Simulation summary

compound & symmetry & system & experiment & method & remark & result \\
\hline
Ba2AuO2Cl & R-3m & +2% biaxial strain in the (11-20) plane & - & DSH+SOC & - & calculated E_gap 5.00 eV \\
trigonal BaAu2AgZn2 & P-3m1 & - & - & rSCAN & - & average DOS within approximately ±0.2 eV of the Fermi level 0.280 states/eV per atom \\
orthorhombic PtRh & Pmmn & - & - & GGA-PBEsol & without LO-TO splitting & top zone-centre optical mode 222 cm⁻¹ \\
monoclinic GaAlS2Se & Cm & +1% biaxial strain in the (100) plane, other dimensions held & - & r²SCAN & - & strain energy per atom 1.344 meV per atom; avg. in-plane stress (+ = tension) 0.915 GPa \\
tetragonal PdPtNi2GeSi & P4mm & - & - & SG4 & - & average DOS within approximately ±0.2 eV of the Fermi level 0.174 states/eV per atom; Voigt–Reuss–Hill shear modulus 67.67 GPa; Young's modulus (Voigt–Reuss–Hill average) 183.5 GPa; elastic stiffness constant C11 265.5 GPa; elastic stiffness constant C12 190.9 GPa; elastic stiffness constant C13 161.3 GPa \\
trigonal Fe5Pb & P-3m1 & - & - & SOGGA11 & - & enthalpy of formation 0.14 eV/atom \\
orthorhombic PdIn3 & Cmcm & - & - & PET-OMat-S (machine-learned potential) & - & mean atomic volume 24.9 Å³ per atom \\
monoclinic Fr2Na3BrCl4 & Cm & - & - & GGA-PBEsol & - & Voigt–Reuss–Hill shear modulus 8.39 GPa; Young's modulus (Voigt–Reuss–Hill average) 21.78 GPa; maximum zone-centre vibrational frequency of the computational cell 201.4 cm⁻¹; ΔH_mix relative to Fr2Na3Br5 (C2/m) and Fr2Na3Cl5 (C2/m) 3.181 meV per atom; Poisson's ratio from the Hill-averaged bulk and shear moduli 0.299; aggregate compressional wave velocity V_P 2.729 km s⁻¹ \\
tetragonal LuScCu2O2Te2 & P4mm & - & - & r²SCAN & doubtful & softest optical mode frequency at q = 0 (negative if unstable) 44.00 cm⁻¹ \\
NaH & P63/mmc & - & NaH (Fm-3m): highest zone-centre phonon 500.3 cm⁻¹ (powder, zone-centre TO phonon) & GGA-PBEsol & without LO-TO splitting & top zone-centre optical mode 962 cm⁻¹ \\
tetragonal Sr3AsIBr2 & P4/mmm & - & - & HSEsol & - & mean atomic volume 35.5 Å³ per atom \\
tetragonal Mg2IrPtCu4 & I4/mmm & - & - & r²SCAN & - & average DOS within approximately ±0.2 eV of the Fermi level 0.299 states/eV per atom \\
Gd5In & P4/mmm & - & - & HISS & doubtful: it relaxed to a cell whose proportions differ from the given one's by over 8% & average DOS within approximately ±0.2 eV of the Fermi level 0.648 states/eV per atom; near-E_F spin polarization 18.01 %; largest single-site spin moment (m_max) 7.912 Bohr magnetons \\
monoclinic Ag2Ga2GeO6 & C2/m & - & - & r²SCAN & without LO-TO splitting & top zone-centre optical mode 672 cm⁻¹ \\
monoclinic Y3Zr3Sb5As & Cm & - & - & r²SCAN & - & enthalpy of formation -1.13 eV/atom \\
CuTi2Sb3 & P-4m2 & - & - & PBEsol+DMFT & - & largest screened d-shell local moment in the paramagnetic phase 0.256 Bohr magnetons; instantaneous d-shell moment (maximum over sites) 1.667 Bohr magnetons; ratio of the quasiparticle effective mass to the band mass 1.218 \\
trigonal GeSi4C5 & P3m1 & - & - & r²SCAN & - & calculated E_gap 1.81 eV \\
orthorhombic Ag2HgSnSe2Te2 & Fmm2 & - & - & HSE & - & enthalpy of formation -0.28 eV/atom \\
Y2Cu6B & Fm-3m & - & - & HSE & - & mean atomic volume 15.3 Å³ per atom \\
orthorhombic Au2Al & Cmc2_1 & - & - & r²SCAN & - & average DOS within approximately ±0.2 eV of the Fermi level 0.259 states/eV per atom; polarization-averaged intraband plasma energy 6.763 eV; (ρλ)_avg over directions 11.83 10⁻¹⁶ Ω m² \\
rhombohedral MgHgZn2S4 & R3m & +2.4% biaxial strain in the (0001) plane & - & DFT-LDA & - & strain energy per atom 9.043 meV per atom; avg. in-plane stress (+ = tension) 2.779 GPa \\
rhombohedral Al5P2As2Bi & R3m & - & - & PET-OMat-S (machine-learned potential) & without LO-TO splitting & top zone-centre optical mode 430 cm⁻¹ \\
tetragonal Li2O (dilithium oxide) & P4_2/mnm & -2.4% biaxial strain in the (110) plane & unstrained Li2O (antifluorite, Fm-3m): highest zone-centre phonon 520 cm⁻¹ (powder, Raman spectroscopy) & r²SCAN & without LO-TO splitting & top zone-centre optical mode 752 cm⁻¹ \\
rhombohedral Al3B2As5 & R3m & -1.2% biaxial strain in the (10-10) plane & - & r2SCANh & - & calculated E_gap 1.20 eV \\